compound; space group; functional; energy of formation [eV/atom]; observed
EuMg₂Pd; Cmcm, No. 63; GGA-PBE; -0.50; -
HgSi₂O₄; P6/mmm, No. 191; r2SCAN+rVV10; -2.50; -
UGa₂; P6/mmm, No. 191; GGA-PBE; -0.09; formation enthalpy -121 kJ/mol (give or take 0.062, at 298 K, by liquid gallium solution calorimetry)
Na₂Nb₃O₆; P6̄2m, No. 189; r²SCAN; -2.55; -
TaNiOs₂; C2/m, No. 12; r²SCAN; -0.24; -
HfTa7WCu; P4/nmm; r²SCAN; -0.04; -
CuAsF₆; R3̄m, No. 166; r²SCAN; -1.93; -
Pb₃O₂(TeO₃); Cmc2₁, No. 36; GGA-PBE; -1.10; -
CeBiNSe₂; P4/nmm, No. 129; r2SCAN+rVV10; -1.16; -
Na₂La₂Ti₃O₁₀; I4/mmm, No. 139; GGA-PBE; -3.00; -
orthorhombic TlCl; -; GGA-PBE; -1.03; TlCl (Pm-3m): formation enthalpy -204.1 kJ/mol (298 K)
CsRuO₃; P6₃/mmc, No. 194; HSE; -1.21; -
Li₂CdSiSe₂S₂; Pmn2₁, No. 31; r²SCAN; -1.06; -
Li₂Mn₃O₅; C2/m, No. 12; r²SCAN; -2.11; -
CsLa₂CuSe₄; Cmcm, No. 63; r²SCAN; -1.84; -
Pd3Se3SCl2; Cm; r2SCAN+rVV10; -0.45; -
MoN; P63/mmc; r²SCAN; -0.50; MoN (phase not stated): formation enthalpy -70 kJ/mol
Na₄CoO₄; P4̄2₁c, No. 114; r²SCAN; -1.48; -
NaCuCo2O4; P-3m1; r²SCAN; -1.35; -
GaIrO₄; I4₁md, No. 109; r²SCAN; -1.35; -
MoSi2-type Zr2Pd; I4/mmm; GGA-PBE; -0.49; -
GeNBr; Pca2₁, No. 29; r2SCAN+rVV10; -0.41; -
CsTiF₄; P4/mmm, No. 123; r2SCAN+U; -3.54; -
BaAu; Pnma, No. 62; GGA-PBE; -0.75; -